{"formula": "alpha-NaFeO2-type KBiS2", "xc": "r²SCAN+rVV10", "calculated band gap [eV]": 1.78, "experiment": "band gap 1.55 eV (powder, diffuse reflectance)"}
{"formula": "U2V2C3", "sg": "C2/m, #12", "xc": "r2SCAN meta-GGA", "volume per atom [Å³ per atom]": 12.7}
{"formula": "Mg2SnGeSb4", "sg": "I-4, #82", "case": "wavelength: 850, thickness: 1000, diameter: 20, bias: 1, gap: HSE06, bands: hse06", "xc": "HSE06, with r²SCAN's spin-orbit correction", "calculated absorber energy bandgap (E_g) in the photodiode [eV]": 0.77}
{"formula": "Ta2B", "sg": "P42/mnm, #136", "xc": "r2SCAN meta-GGA", "ρ [g/cm³]": 13.80, "E_compound − E_competing phases [meV atom⁻¹]": 260, "cohesive energy (E_coh) [eV atom⁻¹]": 7.73, "D(E_F) [per eV per atom]": 0.36, "experiment": "Ta2B (C16, tetragonal, I4/mcm): density 15.18 g/cm³ (calculated from the unit cell)"}
{"formula": "Ge2As2S7 (1 0 2)", "sg": "Pna21, #33", "xc": "r2SCAN meta-GGA", "remark": "perhaps lowered by a distortion", "surface energy γ [J/m^2]": 0.18}
{"formula": "VBO4", "sg": "P3121, #152", "xc": "r²SCAN+U", "G-modulus [GPa]": 40, "Young's modulus [GPa]": 87}
{"formula": "NbMoO4", "sg": "I41md, #109", "xc": "r²SCANh", "volume per atom [Å³ per atom]": 11.8}
{"formula": "ZnHfN2", "sg": "Pna21, #33", "xc": "HSE06 hybrid DFT", "calculated direct gap E_g^dir [eV]": 4.26, "ρ [g/cm³]": 8.37, "E_compound − E_competing phases [meV atom⁻¹]": 64}
{"formula": "YZr2B6 (0001)", "sg": "P6/mmm, #191", "xc": "r2SCAN meta-GGA", "surface energy γ [J/m^2]": 2.88}
{"formula": "Ca3AgHgN3", "sg": "I4mm, #107", "xc": "r²SCAN+rVV10", "K_0 [GPa]": 88}
{"formula": "LiAgGa2Te4", "sg": "I-42m, #121", "case": "temperature: 300", "xc": "r²SCAN+rVV10", "c-axis lattice thermal conductivity at room temperature from the Boltzmann transport equation with r2SCAN [W m-1 K-1]": 1.70}
{"formula": "Ni2GaAl", "sg": "Fm-3m", "case": "spin-orbit: if heavy", "xc": "r2SCAN meta-GGA", "ρ_ph(300 K) along the best-conducting direction (r2SCAN, SOC-corrected where applicable) [uOhm cm]": 7.22, "resistivity anisotropy ρ_max/ρ_min (r2SCAN, with any spin-orbit correction)": 1.00, "phonon-limited electrical resistivity at 77 K from the Ziman formula [uOhm cm]": 1.17, "r2SCAN phonon-limited temperature coefficient of resistivity α at room temperature with any correction for spin-orbit coupling [% per K]": 0.361, "electron transport relaxation time τ_tr at room temperature (Drude model, r2SCAN, incl. any SOC correction) [fs]": 12.6, "Drude plasma frequency from r2SCAN, SOC-corrected where applicable [eV]": 7.34}
{"formula": "NaBiS2", "sg": "R-3m, #166", "xc": "r2SCAN meta-GGA", "G-modulus [GPa]": 28, "Young's modulus [GPa]": 69}
{"formula": "Ca2ZnSiTe", "sg": "P63/mmc", "case": "temperature: 300", "xc": "Boltzmann equation in the hybrid HSE06", "remark": "k-mesh untested", "orientationally averaged κ_ph at room temperature from the BTE with HSE06 force constants [W m-1 K-1]": 3.66, "lattice contribution to the thermal conductivity at room temperature, minimized over direction (Boltzmann equation, HSE06 hybrid functional) [W m-1 K-1]": 2.90, "ratio of κ_L along the most conductive direction to that along the least conductive at room temperature (Boltzmann transport, HSE06)": 1.39}
{"formula": "MgZn7O8", "sg": "Cm, #8", "xc": "Boltzmann equation in r²SCAN", "κ_L,max/κ_L,min at room temperature (r2SCAN, BTE)": 1.09, "lowest principal lattice thermal conductivity at room temperature from the phonon Boltzmann equation with r2SCAN force constants [W m-1 K-1]": 26.08, "average frequency-normalised phonon broadening at room temperature at the r2SCAN level [%]": 0.9, "r2SCAN direction-averaged lattice thermal conductivity κ_L at room temperature [W m-1 K-1]": 27.22}
{"formula": "half-Heusler TaCoSn", "case": "temperature: 900, bands: hse06, carriers: holes, doping: 19", "xc": "AMSET without the carriers' screening of phonons (r²SCAN's bands fitted to HSE06's, with spin-orbit coupling)", "hole mobility at 900 K (AMSET) [cm²/(V s)]": 8, "hole mobility μ_h at 900 K along the second-highest-mobility axis (AMSET) [cm²/(V s)]": 8, "fraction of hole scattering due to polar phonons in the pure crystal at 900 K [%]": 85, "polar optical phonon scattering rate of holes in the pure crystal at 900 K [per ps]": 119.3, "hole drift mobility μ computed using AMSET at a carrier density of 10¹⁹ cm⁻³ and 900 K [cm²/(V s)]": 7, "p-type conductivity at p = 10¹⁹ cm⁻³ and 900 K (AMSET) [S/cm]": 12}
{"formula": "SrMo2O7", "sg": "P21/c, #14", "xc": "DD-r²SCANH with spin-orbit coupling", "DD-r2SCANH minimum direct gap minus fundamental gap [eV]": 0.02}
{"formula": "MgSnO3", "sg": "R-3", "case": "temperature: 300", "xc": "Boltzmann equation in PET-MAD, on a structure that the potential relaxed and DFT didn't", "wave-like tunneling fraction of κ_L at room temperature from the Boltzmann transport equation with a machine learning potential [%]": 2.20, "four-phonon scattering fraction for heat-carrying phonons at room temperature (BTE, MLIP) [%]": 3.0, "MLIP-BTE mean free path Λ_50 at 50% thermal conductivity accumulation at room temperature [nm]": 76.9, "300 K lattice thermal conductivity (LTC) along a from the Peierls–Boltzmann equation using a machine-learned potential [W m-1 K-1]": 14.16, "b-axis lattice thermal conductivity at room temperature (machine-learned interatomic potential, phonon BTE) [W m-1 K-1]": 14.16, "c-axis lattice thermal conductivity at room temperature from the Boltzmann transport equation with a machine-learned potential [W m-1 K-1]": 13.50, "experiment": "MgSnO3 (phase not stated): thermal conductivity 0.0761 W/(cm K) (317.3 K, bulk density 5.18 g/cm3, water absorption 0.26%)"}
{"formula": "Lu2Co3Ni", "sg": "P4332, #212", "xc": "r2SCAN meta-GGA", "volume per atom [Å³ per atom]": 14.6}
{"formula": "YHfPd6", "sg": "Fm-3m, #225", "xc": "r2SCAN meta-GGA", "enthalpy of formation [eV atom⁻¹]": -0.89}
{"formula": "InS", "sg": "P63mc", "xc": "r²SCAN+rVV10 with independent particles and HSE06's gap", "polarization-dependent absorption edge shift [eV]": 1.43, "ion-clamped dielectric constant within the independent-particle approximation (IPA)": 6.59, "theoretical maximum solar cell efficiency for a film 500 nm thick [%]": 26.1, "linear absorption coefficient at a wavelength of 589 nm [per μm]": 2.29}
{"formula": "YAgO2", "sg": "R-3m, #166", "xc": "r²SCANh, of the electrons alone, at long wavelengths", "birefringence Δn": 0.058, "refractive index (RI)": 2.082}
{"formula": "Ge3Si", "sg": "P3m1, #156", "xc": "HSE06 hybrid DFT", "volume per atom [Å³ per atom]": 22.1}
{"formula": "Rb2InGaTe4", "sg": "I-42m, #121", "xc": "r²SCAN+rVV10", "ρ [g/cm³]": 5.16, "E_compound − E_competing phases [meV atom⁻¹]": 4, "cohesive energy (E_coh) [eV atom⁻¹]": 3.04}